Computed values

monoclinic thorium zirconium oxide (ThZr2O6) (No. 12) / HSE06 / net magnetization: 0.00 μB/atom
tetragonal Ni-Pt-Zn compound NiPt3Zn4(112) (No. 139), spin-unpolarized / r2SCAN / workfunction: 4.83 eV
Zr4As2O13 (C2) / r2SCAN / formation enthalpy: -2.71 eV/atom
NaLi15O8 (F-43m) / r2SCAN / formation enthalpy: -1.91 eV/atom
C14 CeOs2 (P63/mmc), (10-10) surface / r2SCAN / surface energy σ: 2.18 J/m2
monoclinic Y8As9S7(001) (No. 6) / r2SCAN / non-dissociative H2O adsorption energy with the r2SCAN functional: -0.77 eV
orthorhombic SrPbSi5N8 (No. 31) / HSE06 / mean atomic volume: 12.2 Å^3/atom
monoclinic HgP6ON10 (No. 12) / DD-r²SCANH with spin-orbit coupling / calculated energy gap: 4.71 eV
columbite-type NiV2O6 / r²SCAN+U+rVV10 (remark: the magnetic order is undecided) / net magnetization: 0.22 μB/atom
orthorhombic calcium hafnium oxide (Ca6HfO8) (No. 69), (010) facet / r2SCAN / surface energy σ: 0.90 J/m2
tetragonal barium iron oxide (Ba3Fe2O7) (No. 139) / r²SCAN+U / formation enthalpy: -2.32 eV/atom
orthorhombic CsCuTiSeS2 (No. 20) / r²SCAN+rVV10 / net magnetization: 0.00 μB/atom
cubic Mn(NO3)2 (No. 205) / r²SCAN+rVV10 / calculated energy gap: 2.43 eV
hexagonal potassium silver selenide (KAgSe) (No. 194) / r²SCAN+rVV10 / mean atomic volume: 26.4 Å^3/atom [expt.: KAgSe (P4/nmm): volume = 25.84 Å³/atom (diffraction)]
cubic nickel manganese oxide (Ni3MnO4) (No. 221) / r²SCAN+U / volumetric mass density: 6.37 g cm⁻³ / formation energy ΔEcp relative to the most competing phases: 41 meV atom⁻¹
tetragonal titanium cobalt tin telluride (Ti2Co2SnTe) (No. 122) / r2SCAN / net magnetization: 0.00 μB/atom
tetragonal Th-Au-In compound Th2Au2In (No. 127) / r2SCAN / volumetric mass density: 12.58 g cm⁻³ / formation energy ΔEcp relative to the most competing phases: -18 meV atom⁻¹ / cohesive energy Ec: 4.95 eV/atom / electronic DOS g(EF): 0.70 per eV per atom
monoclinic GeAs2O7 (No. 14) / r2SCAN / mean atomic volume: 15.1 Å^3/atom
triclinic barium copper aluminum selenide (Ba7CuAl17Se32) (No. 1) / r2SCAN / incompressibility: 31 GPa
orthorhombic Rh-Pd-Zn-Bi compound RhPdZnBi (No. 63) / PBEsol / formation enthalpy: -0.32 eV/atom
monoclinic rubidium hafnium chloride (Rb7Hf32Cl39) (No. 12) / r²SCAN+rVV10 / formation enthalpy: -1.63 eV/atom
HgBe3Te4 (I-42m), (103) surface / r²SCAN+rVV10 / surface energy σ: 0.60 J/m2
rhombohedral sodium scandium indium sulfide (Na2ScInS4) (No. 166) / r²SCAN+rVV10 / incompressibility: 57 GPa
cubic Li3OF (No. 221) / TDDFT on the F centre (PBE0, in an embedded cluster) / band-averaged optical absorption energy of the F centre calculated with TD-DFT: 5.09 eV / lowest F-center absorption energy (TDDFT): 5.09 eV / F-centre absorption band splitting by time-dependent density functional theory: 0.00 eV
tetragonal Pt-Cu-Au compound PtCu2Au5 (No. 123) / r2SCAN / mean atomic volume: 15.8 Å^3/atom
cubic thallium hafnium oxide (Tl2HfO3) (No. 216) / r2SCAN / volumetric mass density: 7.77 g cm⁻³ / formation energy ΔEcp relative to the most competing phases: 151 meV atom⁻¹ / cohesive energy Ec: 5.26 eV/atom
hexagonal Ta-Ni-Be compound TaNi2Be(21-30) (No. 194), spin-unpolarized / PBEsol / surface energy σ: 2.86 J/m2
trigonal scandium tin oxide (Sc6Sn2O) (No. 164) / r2SCAN / mean atomic volume: 19.9 Å^3/atom
rhombohedral lithium lanthanum arsenide (Li3LaAs2) (No. 166) / HSE06 / calculated smallest direct band-gap energy Eg,dir: 1.27 eV / calculated band-gap energy (incl. SOC): 0.85 eV
cubic bismuth magnesium sulfide (Bi2MgS4) (No. 227) / r²SCAN+rVV10 / net magnetization: 0.00 μB/atom
cubic cadmium titanium oxide (Cd6TiO8) (No. 225), (100) facet / r2SCAN / surface energy σ: 0.74 J/m2
monoclinic copper nickel molybdenum oxide (Cu2Ni2Mo3O12) (No. 15) / r²SCAN+U / formation enthalpy: -1.55 eV/atom